Formula, Symmetry, measured, Theory, Result
trigonal rubidium tellurite, No. 147, -, r²SCAN, heat of formation -1.61 eV atom⁻¹
hexagonal YCo2Ga3, No. 191, -, r²SCAN, max. atomic moment 0.92 μB; J_s 0.00 T; absolute spin polarisation at the Fermi level 0.0 %; E(lowest non-FM order) − E(FM) -14 meV per magnetic atom
rhombohedral LaBi3Fe4O12, No. 161, -, r2SCAN+U, heat of formation -1.85 eV atom⁻¹
CuFeTeS, I212121, -, r²SCAN, mean atomic volume 21.7 Å³ per atom
SrTcRhSi2, P4/nmm, -, PBEsol, mean atomic volume 17.7 Å³ per atom
tetragonal Co2ZnGa, No. 139, -, r²SCAN, max. atomic moment 1.16 μB; J_s 0.00 T; absolute spin polarisation at the Fermi level 0.0 %; E(lowest non-FM order) − E(FM) -31 meV per magnetic atom
hexagonal Zr3RhIr2Sn3, No. 189, -, r²SCAN, mean atomic volume 19.1 Å³ per atom
AlB2-type yttrium disilicide, -, -, the RPA on formation and cohesion (on PBE's orbitals), energy of formation from the elements within the RPA -0.51 eV atom⁻¹; cohesive energy in the random-phase approximation 4.78 eV atom⁻¹
monoclinic Li7B2N4(N3), No. 8, -, r²SCAN, calculated minimum direct band gap 2.93 eV
triclinic KWSbO6, No. 2, -, r²SCAN, mean atomic volume 13.7 Å³ per atom
RbYS2, P-6m2, "RbYS2 (R-3m): band gap 4.04 eV (doped, band edge in photoluminescence excitation)", HSE06, calculated electronic band gap 3.40 eV
cubic Nb4Co8Al3Si, No. 221, -, r²SCAN, mean atomic volume 12.9 Å³ per atom